First-principles data

With LDA, we obtain for Al2NP (P3m1, trigonal) (+1% equibiaxial strain in (0001)) (remark: without LO-TO splitting) a top optical phonon of 651 cm⁻¹.
Calculations on zinc-blende InP (+1% equibiaxial strain in (001)) with PET-OMat-S+D3(BJ) (machine-learned potential) (remark: without LO-TO splitting) yield a top optical phonon of 294 cm⁻¹. Experiment gives unstrained InP (zinc blende, F-43m) a highest zone-centre phonon of 302 cm⁻¹ (confocal micro-Raman).
Calculations on PbTiO2S (P4/mmm, tetragonal) with PET-OMat-S (machine-learned potential) (remark: without LO-TO splitting) yield a top optical phonon of 380 cm⁻¹.
Calculations on Ga2AlNP2 (Imm2) (at 20 GPa) with PBE (remark: without LO-TO splitting) yield a top optical phonon of 685 cm⁻¹.
With PBE, we obtain for PbSbAsO6 (P312) (+2% biaxial strain in the (0001) plane, other dimensions held) (remark: without LO-TO splitting) a top optical phonon of 633 cm⁻¹.
With r2SCAN+D3(BJ), we obtain for Nb3VC2 (P3m1) (remark: without LO-TO splitting) a top optical phonon of 640 cm⁻¹.
Calculations on Zr2Ti2CN3 (R-3m, rhombohedral) with MACE-MPA-0 (machine-learned potential) (remark: without LO-TO splitting) yield a top optical phonon of 581 cm⁻¹.
Calculations on Tl4AgAlH8 (thallium silver aluminum hydride) (Cmmm, orthorhombic) with PET-MAD-S 1.6 (machine-learned potential) (remark: without LO-TO splitting) yield a top optical phonon of 1663 cm⁻¹.
With PBEsol, we obtain for Cs2AgCuO2 (cesium silver copper oxide) (C2/m, monoclinic) (remark: without LO-TO splitting) a top optical phonon of 605 cm⁻¹.
With rVV10, we obtain for WMoTe4 (P-6m2) (remark: without LO-TO splitting) a top optical phonon of 270 cm⁻¹.
With CHGNet 0.3.0 (machine-learned potential), we obtain for BaPd2Sb2 (barium palladium antimonide) (P4/mmm, tetragonal) (remark: without LO-TO splitting) a top optical phonon of 171 cm⁻¹.
Calculations on Rb4PtPdC4 (rubidium platinum palladium carbide) (P-3m1, trigonal) (-3% equibiaxial strain in (0001)) with PBEsol (remark: without LO-TO splitting) yield a top optical phonon of 1832 cm⁻¹.
With PET-OMat-S (machine-learned potential), we obtain for wurtzite InN (P63mc, hexagonal) (+1.5% equibiaxial strain in (10-10)) (remark: without LO-TO splitting) a top optical phonon of 518 cm⁻¹. Measurements on InN (F-43m) find a highest zone-centre phonon of 457 cm⁻¹ (film, Raman scattering).
Calculations on hexagonal CrSi2 (ε_[0001] = +2%, uniaxial) with SevenNet-0 (machine-learned potential) (remark: without LO-TO splitting) yield a top optical phonon of 340 cm⁻¹. When unstrained CrSi2 (P6422) is measured, the highest zone-centre phonon is 456 cm⁻¹ (single crystal, 295 K, circularly polarised Raman).
With LDA, we obtain for cubic AlSb (remark: without LO-TO splitting) a top optical phonon of 316 cm⁻¹. Experimentally, it has a highest zone-centre phonon of 319 cm⁻¹ (infrared reststrahlen reflectivity).
Calculations on Cd4S3Se (Pm) with PBEsol (remark: without LO-TO splitting) yield a top optical phonon of 289 cm⁻¹.
With PET-OMat-S (machine-learned potential), we obtain for SbGaAs2 (P-4m2, tetragonal) (remark: without LO-TO splitting) a top optical phonon of 197 cm⁻¹.
Calculations on Ir3In (Pm-3m) with r2SCAN (remark: without LO-TO splitting) yield a top optical phonon of 202 cm⁻¹.
Calculations on Mg2ZrGeO6 (R3, rhombohedral) with PBE (remark: without LO-TO splitting) yield a top optical phonon of 657 cm⁻¹.
Calculations on Al5As3Sb2 (R3m) with MACE-MPA-0+D3(BJ) (machine-learned potential) (remark: without LO-TO splitting) yield a top optical phonon of 361 cm⁻¹.
With PET-OMat-S+D3(BJ) (machine-learned potential), we obtain for Ti3Si3N8 (R-3m, rhombohedral) (remark: without LO-TO splitting) a top optical phonon of 895 cm⁻¹.
With PBE, we obtain for ordered In0.5Ga0.5As (P3m1, trigonal) (-1.5% equibiaxial strain in (0001)) (remark: without LO-TO splitting) a top optical phonon of 237 cm⁻¹.
With SevenNet-l3i5 (machine-learned potential), we obtain for AgAlSTe (R3m, rhombohedral) (remark: without LO-TO splitting) a top optical phonon of 288 cm⁻¹.
Calculations on Ge2SnTiO6 (P4/mmm, tetragonal) with PBE (remark: without LO-TO splitting) yield a top optical phonon of 817 cm⁻¹.
With PET-OMat-S (machine-learned potential), we obtain for the Mn-Zn compound MnZn3 (Pm-3m, cubic) (remark: not the ground state; without LO-TO splitting) a top optical phonon of 253 cm⁻¹.
Calculations on ordered Ge0.875Si0.125 (P3m1, trigonal) (ε_[11-20] = -1.5%, uniaxial) with PET-OMAD-S (machine-learned potential) (remark: without LO-TO splitting) yield a top optical phonon of 385 cm⁻¹.
With PBE, we obtain for ordered Cd0.25Zn0.75Se0.75Te0.25 (Pmm2, orthorhombic) (remark: without LO-TO splitting) a top optical phonon of 211 cm⁻¹.
Calculations on ordered PbSn0.5Ge0.5 (P-4m2, tetragonal) with LDA (remark: without LO-TO splitting) yield a top optical phonon of 181 cm⁻¹.
Calculations on Cd2HgTe3 (I-4m2) (-2.4% biaxial strain in the (001) plane) with Stillinger-Weber (force field) (remark: without LO-TO splitting) yield a top optical phonon of 204 cm⁻¹.
Calculations on BaPbSn2O6 (barium lead tin oxide) (Amm2, orthorhombic) with optB88-vdW (remark: without LO-TO splitting) yield a top optical phonon of 670 cm⁻¹.
With PBE, we obtain for La2Si2O7 (Fd-3m, cubic) (ε_[001] = -0.8%, uniaxial) (remark: without LO-TO splitting) a top optical phonon of 652 cm⁻¹.
With PBE+D3(BJ), we obtain for 3R-MoS2 (-0.5% equibiaxial strain in (0001)) (remark: without LO-TO splitting) a top optical phonon of 465 cm⁻¹. When unstrained MoS2 (P63/mmc) is measured, the highest zone-centre phonon is 470 cm⁻¹ (300 K, infrared reflectivity).